Calculated properties

crystal & symmetry & case & experiment & method & remark & result \\
\hline
AlGaNP & Cm & biaxially strained by -1% in the (010) plane & - & DFT (PBEsol) & - & volume 14.8 Å³/atom \\
Ba$_{2}$O$_{9}$SrTi$_{2}$Zr & Cmmm & - & - & DFT (PBE) & doubtful & mean distance from the Zr site to its 6 nearest neighbours 2.082 Å \\
ordered W$_{0.5}$Mo$_{0.5}$S$_{3}$ & Amm2 & - & - & vdW-DF-cx & doubtful & density of states within about 0.2 eV of the Fermi level 0.379 states/eV per atom \\
Mn$_{9}$Co$_{3}$O$_{16}$ (manganese cobalt oxide) & P$\bar{4}$m2 & - & - & PBE+U & - & volume 11.3 Å³/atom \\
Cu2CdSnTe4 & I-42m & - & - & PET-OMAD-S (machine-learned potential) & - & volume 29.6 Å³/atom \\
CdGeH$_{2}$O$_{4}$ & Pm & biaxially strained by -3% in the (001) plane & - & HSE06@PBE & - & theoretical smallest direct gap 3.300 eV \\
La3YO6 & Cm & - & - & DFT-LDA & - & energy of formation -3.82 eV/atom \\
Ge$_{2}$HfSi$_{2}$Ti & F222 & biaxially strained by -1.6% in the (010) plane & - & DFT (PBEsol) & - & volume 15.5 Å³/atom \\
Sr$_{3}$Bi$_{2}$O$_{8}$ (strontium bismuth oxide) & R$\bar{3}$m & constrained to the Sr$_{3}$V$_{2}$O$_{8}$ lattice & - & DFT (PBEsol) & - & mean electron mass 0.22 m_e \\
intermetallic NiFe & C2/m & -3% [010] uniaxial strain & unstrained NiFe (P4/mmm): volume = 11.49 Å³/atom (diffraction) & MEAM (force field) & - & volume 11.4 Å³/atom \\
Sn2GeSiO8 & I-4 & +1.6% biaxial strain in the (110) plane, other dimensions held & - & rigid-ion Morse (force field) & - & energy relative to the unstrained cell 5.138 meV/atom; mean in-plane stress, positive in tension 4.607 GPa \\
GaAlP2 & R3m & - & - & GFN1-xTB (tight binding) & - & volume 21.9 Å³/atom \\
TaVN$_{2}$ (tantalum vanadium nitride) & P3m1 & - & - & TPSS & - & density of states within about 0.4 eV of the Fermi level 0.553 states/eV per atom \\
KAlSnO4 & P31c & - & - & r2SCAN meta-GGA & - & mean electron mass 0.48 m_e \\
ordered GaSb$_{0.25}$As$_{0.75}$ & P$\bar{4}$3m & constrained to the In$_{4}$SbAs$_{3}$ lattice & - & DFT (PBE) & doubtful; without LO-TO splitting & top optical phonon 184 cm-1 \\
ordered GaP$_{0.6}$As$_{0.4}$ & R3m & -4.5% [1$\bar{1}$00] uniaxial strain & - & DFT (PBE) & - & mean transverse strain 1.064 % \\